Calculated properties

Q: What does DFT-PBEsol give for BaPtAl6 (P4/mmm)?
A: The density of states within about 0.2 eV of the Fermi level is 0.304 states/eV per atom, the shear modulus (Hill average) is 49.14 GPa, the Young's modulus (Hill average) is 122.3 GPa, the elastic constant C11 is 152.1 GPa, the elastic constant C12 is 32.86 GPa and the elastic constant C13 is 50.68 GPa.

Task: estimate the DFT-PBEsol result for HfTi2SiC4 (P3m1) (remark: doubtful: two programs disagree under PBEsol).
Answer: hole mass (harmonic mean over directions) 1.044 m_e

Q: What does PET-MAD-S 1.6 (machine-learned potential) give for RbSnGaF₆ (P1, triclinic) (remark: doubtful)?
A: The bulk modulus is 23 GPa.

Task: estimate the PET-OMAD-S (machine-learned potential) result for LaAuZn₃ (I4mm, tetragonal).
Answer: volume 19.5 Å³ per atom

Q: What does DFT-r2SCAN give for SnCdSe₂ (Pmmn, orthorhombic)?
A: The median energy of the optical transitions is 2.809 eV.

Q: What does SevenNet-l3i5 (machine-learned potential) give for AlScZr₂ (Pmm2, orthorhombic) (remark: doubtful: it relaxed to a cell whose proportions differ from the given one's by over 8%)?
A: The formation energy is -0.22 eV per atom.

Task: estimate the DFT-PBEsol result for In₆PAs₅ (C222, orthorhombic).
Answer: bulk modulus 57 GPa

Task: estimate the PET-OMat-S (machine-learned potential) result for MgZnMo₂N₄ (P-3m1, trigonal).
Answer: shear modulus (Hill average) 119.1 GPa, Young's modulus (Hill average) 307.6 GPa, elastic constant C11 491.8 GPa, elastic constant C12 158.6 GPa, elastic constant C13 87.09 GPa and elastic constant C33 567.5 GPa

Q: What does DFT-HSE06 give for LaCu2Si3 (P6/mmm)?
A: The calculated band gap is 0.00 eV.

Q: What does DFT-r2SCAN give for LiH (R3m) (-4.5% biaxial strain in the (0001) plane)?
A: The strain normal to the (0001) plane is -0.850 %.

Q: What does DFT-PBEsol give for LaInTe2 (R3m) (+2% uniaxial strain along [11-20]) (remark: without LO-TO splitting)?
A: The highest zone-center phonon frequency is 129 cm⁻¹.

Task: estimate the DFT-r2SCAN result for zirconium digermanide (P6₂22, hexagonal).
Answer: lowest optical phonon at the zone centre (negative if imaginary) 100.2 cm⁻¹

Task: estimate the r2SCAN+D3(BJ)-ATM result for MgAg₂SnS₄ (P-42m, tetragonal).
Answer: calculated band gap 0.96 eV

Task: estimate the DFT-HSE06 result for PtRh (R-3m, rhombohedral).
Answer: volume 14.3 Å³ per atom

Q: What does DFT-r2SCAN give for Pt₂Te (P6₃/mmc, hexagonal) (+1.5% uniaxial strain along [1-100])?
A: The lowest optical phonon at the zone centre (negative if imaginary) is 50.08 cm⁻¹.

Q: What does DFT-PBEsol give for TiRuAl₂ (F-43m, cubic) (+2.4% biaxial strain in the (001) plane) (remark: without LO-TO splitting)?
A: The highest zone-center phonon frequency is 372 cm⁻¹.

Task: estimate the PET-OMAD-S+D3(BJ) (machine-learned potential) result for In₂GaAl₃Sb₆ (P-4m2, tetragonal).
Answer: bulk modulus 52 GPa

In the lab, Ge3N4 (Fd-3m) shows a refractive index of 2.4 (Brillouin scattering combined with laser ultrasonics).
Task: estimate the HSE06+BSE result for germanium nitride (I-43d, cubic).
Answer: refractive index at 589 nm with excitons 2.317

Q: What does TASK give for In₃AlSbN₃ (Pmm2, orthorhombic) (remark: doubtful)?
A: The density of states within about 0.2 eV of the Fermi level is 0.102 states/eV per atom.

Task: estimate the DFT-HSE06 result for Sn₆PbSi₃ (R3m, rhombohedral).
Answer: formation energy 0.23 eV per atom

Q: What does HISS give for Rh₂Bi₂SeS (P2₁, monoclinic)?
A: The mean electron effective mass is 1.16 electron masses.

Q: What does TM give for ZrNbV₂N₄ (Pmm2, orthorhombic)?
A: The density of states within about 0.2 eV of the Fermi level is 0.476 states/eV per atom.

Q: What does vdW-DF2 give for CsNdO₂ (R-3m, rhombohedral) (at 2 GPa)?
A: The lowest optical phonon at the zone centre (negative if imaginary) is 50.02 cm⁻¹.

Experiment gives Nd2BiO2 (I4/mmm) a = 3.993 Å (powder).
Q: What does DFT-PBEsol give for Nd2BiO2 (I4/mmm)?
A: The density is 8.368 g/cm³, the mean distance to the nearest neighbour is 2.537 Å, the lattice constant a is 3.927 Å, the lattice constant c is 13.63 Å and the mean distance from the Nd site to its 4 nearest neighbours is 2.278 Å.